MoY2O2 (space group I4/mmm, tetragonal); DFT-PBEsol; crystallographic density Dx 5.569 g/cm3; ⟨dNN⟩ 2.445 angstrom; cell length a 3.849 angstrom; c-axis length 12.31 angstrom; average distance from Y to its 4 nearest neighbors 2.214 angstrom
InNiCoCd (space group F-43m, cubic); DFT-PBEsol (remark: not the ground state); crystallographic density Dx 9.832 g/cm3; ⟨dNN⟩ 2.664 angstrom; cell length a 6.153 angstrom; average distance from Cd to its 8 nearest neighbors 2.664 angstrom
AuAg (space group P4/nmm, tetragonal), SL with (m, n) = (2, 2); DFT-r2SCAN; crystallographic density Dx 14.36 g/cm3
TaHfTi2C2N2 (space group C2/m, monoclinic), SL with (m, n) = (2, 2); DFT-r2SCAN; crystallographic density Dx 9.874 g/cm3; ⟨dNN⟩ 2.171 angstrom; cell length a 10.30 angstrom; b 3.115 angstrom; c-axis length 10.80 angstrom; β angle of the conventional unit cell 100.1 deg
PtNiCo4 (space group P21/m, monoclinic), SL with (m, n) = (4, 4); DFT-PBEsol; crystallographic density Dx 12.01 g/cm3; ⟨dNN⟩ 2.432 angstrom; cell length a 7.545 angstrom; b 3.560 angstrom; c-axis length 10.08 angstrom; β angle of the conventional unit cell 90.03 deg
NbAlCo4 (space group F-43m), 1 + 1 superlattice; DFT-PBEsol; crystallographic density Dx 8.389 g/cm3; ⟨dNN⟩ 2.437 angstrom; cell length a 6.554 angstrom; average distance from Al to its 16 nearest neighbors 2.746 angstrom; average distance from Nb to its 16 nearest neighbors 2.749 angstrom
Cu2As2SeS (space group P21/c, monoclinic), SL with (m, n) = (2, 2); DFT-r2SCAN; crystallographic density Dx 5.283 g/cm3; ⟨dNN⟩ 2.310 angstrom; cell length a 7.695 angstrom; b 5.497 angstrom; c-axis length 11.53 angstrom; β angle of the conventional unit cell 90.13 deg
Ni8WV (space group Pmmn, orthorhombic), SL with (m, n) = (2, 2); DFT-r2SCAN; crystallographic density Dx 10.42 g/cm3; ⟨dNN⟩ 2.461 angstrom; cell length a 2.541 angstrom; b 12.47 angstrom; c-axis length 7.081 angstrom; average distance from V to its 12 nearest neighbors 2.502 angstrom
TaTiCo6 (space group P4/nmm), 2 + 2 superlattice; DFT-PBEsol; crystallographic density Dx 10.51 g/cm3; cell length a 3.583 angstrom; average distance from Ta to its 12 nearest neighbors 2.547 angstrom
perovskite potassium tantalate; DFT-HSE06; crystallographic density Dx 7.027 g/cm3; ⟨dNN⟩ 2.158 angstrom; cell length a 3.986 angstrom; average distance from Ta to its 6 nearest neighbors 1.993 angstrom; vs measured: density 7.012 g/cm³ (cubic perovskite), a = 3.984 Å (X-ray powder diffraction)
Co2Cr2SiGe (space group P-3m1, trigonal), SL with (m, n) = (2, 2); DFT-PBEsol; crystallographic density Dx 7.795 g/cm3; ⟨dNN⟩ 2.358 angstrom; cell length a 4.002 angstrom; c-axis length 9.907 angstrom; average distance from Ge to its 11 nearest neighbors 2.535 angstrom; average distance from Si to its 11 nearest neighbors 2.488 angstrom
Mo2NbZrGe2 (space group Pmn21, orthorhombic); DFT-r2SCAN; crystallographic density Dx 8.593 g/cm3; ⟨dNN⟩ 2.609 angstrom; cell length a 3.506 angstrom; b 6.935 angstrom; c-axis length 8.287 angstrom; average distance from Ge to its 9 nearest neighbors 2.700 angstrom
ZnZrHfN (space group C2/m, monoclinic), SL with (m, n) = (2, 2); DFT-r2SCAN; crystallographic density Dx 9.483 g/cm3; ⟨dNN⟩ 2.303 angstrom; cell length a 17.04 angstrom; b 3.256 angstrom; c-axis length 8.814 angstrom; β angle of the conventional unit cell 90.01 deg
Ta2Rh2CuAu (space group P4mm), 1 + 1 superlattice; DFT-r2SCAN; crystallographic density Dx 14.78 g/cm3; ⟨dNN⟩ 2.673 angstrom; cell length a 3.322 angstrom; c-axis length 8.431 angstrom; average distance from Au to its 10 nearest neighbors 2.835 angstrom; average distance from Cu to its 10 nearest neighbors 2.703 angstrom
Pd6CuAuIn2 (space group P-1), 2 + 2 superlattice; DFT-r2SCAN; crystallographic density Dx 11.89 g/cm3; ⟨dNN⟩ 2.712 angstrom; cell length a 4.737 angstrom; b 7.620 angstrom; c-axis length 9.480 angstrom; average distance from Cu to its 12 nearest neighbors 2.794 angstrom
NiCoPdPt3Si3Ge3 (space group P1, triclinic), SL with (m, n) = (2, 2); DFT-r2SCAN; crystallographic density Dx 10.85 g/cm3; ⟨dNN⟩ 2.403 angstrom; cell length a 4.963 angstrom; b 6.720 angstrom; c-axis length 10.20 angstrom; average distance from Si to its 6 nearest neighbors 2.467 angstrom
HfZnO3 (space group R3c, rhombohedral); DFT-HSE06; crystallographic density Dx 8.434 g/cm3; ⟨dNN⟩ 2.012 angstrom; cell length a 5.277 angstrom; average distance from Hf to its 6 nearest neighbors 2.080 angstrom
A-type Lu2O3 (space group P-3m1); DFT-PBEsol; crystallographic density Dx 10.51 g/cm3; ⟨dNN⟩ 2.215 angstrom; cell length a 3.563 angstrom; c-axis length 5.718 angstrom; average distance from Lu to its 7 nearest neighbors 2.315 angstrom; vs measured: Lu2O3 (Ia-3): density 9.4 g/cm³ (powder)
Cu2Zr8AsP (space group P4/m, tetragonal), SL with (m, n) = (2, 2); DFT-r2SCAN; crystallographic density Dx 6.936 g/cm3; ⟨dNN⟩ 2.757 angstrom; cell length a 6.522 angstrom; c-axis length 10.84 angstrom; average distance from P to its 10 nearest neighbors 2.765 angstrom; average distance from As to its 10 nearest neighbors 2.810 angstrom
A15 PtMo3; DFT-r2SCAN; crystallographic density Dx 12.92 g/cm3; ⟨dNN⟩ 2.568 angstrom; cell length a 4.989 angstrom; average distance from Pt to its 12 nearest neighbors 2.789 angstrom; vs measured: a = 4.987 Å (diffraction)
Sr2LiAgIn4Sn2 (space group Amm2), 1 + 1 superlattice; DFT-r2SCAN; crystallographic density Dx 6.099 g/cm3; ⟨dNN⟩ 2.903 angstrom; cell length a 6.577 angstrom; b 6.542 angstrom; c-axis length 12.49 angstrom; average distance from Ag to its 5 nearest neighbors 2.816 angstrom
CdZnC2N4 (space group P-3m1, trigonal), SL with (m, n) = (3, 3); DFT-r2SCAN; crystallographic density Dx 4.481 g/cm3; ⟨dNN⟩ 1.492 angstrom; cell length a 3.391 angstrom; c-axis length 28.78 angstrom; average distance from Cd to its 6 nearest neighbors 2.336 angstrom; average distance from Zn to its 6 nearest neighbors 2.228 angstrom
Hg4Zn2TeSSe4 (space group Cm, monoclinic), SL with (m, n) = (2, 2); DFT-r2SCAN; crystallographic density Dx 7.096 g/cm3; ⟨dNN⟩ 2.511 angstrom; cell length a 7.392 angstrom; b 12.75 angstrom; c-axis length 13.98 angstrom; β angle of the conventional unit cell 90.16 deg
PtNiSrGe (space group P2/c, monoclinic), SL with (m, n) = (2, 2); DFT-r2SCAN; crystallographic density Dx 8.270 g/cm3; ⟨dNN⟩ 2.578 angstrom; cell length a 5.858 angstrom; b 8.456 angstrom; c-axis length 7.363 angstrom; β angle of the conventional unit cell 114.3 deg